When SbSiTe3 [R-3, No. 148] is calculated with DD-RSH-CAM with spin-orbit coupling, the theoretical band gap is 0.68 eV. Experimentally, it has a band gap of 0.6 eV (powder, optical absorption edge). When pyrochlore yttrium pyrogermanate is calculated with HSE06, the theoretical band gap is 5.28 eV. We ran HSE06 on Zn4OSe3 [P-43m, No. 215] and found that its theoretical band gap is 1.33 eV. We ran HSE06 on Zn2CdO3 [Imm2, No. 44] and found that its theoretical band gap is 1.71 eV. When CuRbO2 [Cmcm, No. 63] is calculated with r²SCAN+U, the theoretical band gap is 1.54 eV. When HgSb2 [P-3m1] is calculated with HSE06, the theoretical band gap is 0.00 eV. When TlRb3O3 [P2_1/c, No. 14] is calculated with HSE06, the theoretical band gap is 2.90 eV. When Nb2CaO4 [Pbcm, No. 57] is calculated with r²SCAN, the theoretical band gap is 1.52 eV. When tetragonal magnesium orthotitanate is calculated with HSE06, the theoretical band gap is 5.23 eV. When Sr3LiSbO6 [R-3c, No. 167] is calculated with HSE06, the theoretical band gap is 5.11 eV. When cubic spinel zinc indate is calculated with HSEsol, the theoretical band gap is 3.01 eV. When YCu6In6 [Immm] is calculated with r²SCAN, the theoretical band gap is 0.00 eV. We ran r²SCAN on GaMn5 [Cmmm, No. 65] and found that its theoretical band gap is 0.00 eV. When Zn4O9As2 [P2_1/c, No. 14] is calculated with DD-r²SCANH with spin-orbit coupling, the theoretical band gap is 5.30 eV. When lithium borocarbide [P6_3/mmc, No. 194] is calculated with r²SCAN+rVV10, the theoretical band gap is 1.07 eV. When PbSc2Te4 [Pnma] is calculated with G0W0 with spin-orbit coupling, the theoretical band gap is 1.18 eV. When magnesium hafnate [R3c, No. 161] is calculated with HSE06, the theoretical band gap is 6.93 eV. When Mg5O10As2 [P-1, No. 2] (without spin polarization) is calculated with r²SCAN+U, the theoretical band gap is 3.60 eV. We ran r²SCAN on Mn20W3C6 [R-3m, No. 166] and found that its theoretical band gap is 0.00 eV. When stishovite (silica) [P4_2/mnm, No. 136] is calculated with HSE06, the theoretical band gap is 7.66 eV. Experimentally, it has an optical gap of 8.75 eV (single crystal, 290 K, optical absorption threshold). When SnAg2BaS4 [I222, No. 23] is calculated with r²SCAN, the theoretical band gap is 0.82 eV. When it is measured, the band gap is 1.77 eV (powder, UV-Vis-NIR diffuse reflectance). We ran HSE06 on Cu3Al3SiSe8 [P-4] and found that its theoretical band gap is 2.60 eV. When calcium lanthanum sulfide [I-42d, No. 122] is calculated with r²SCAN, the theoretical band gap is 2.54 eV. In the lab, CaLa2S4 (Th3P4 type, I-43d) shows a band gap of 2.7 eV (powder). When ZnMgTeSe [Pca2_1, No. 29] is calculated with HSE06, the theoretical band gap is 2.78 eV.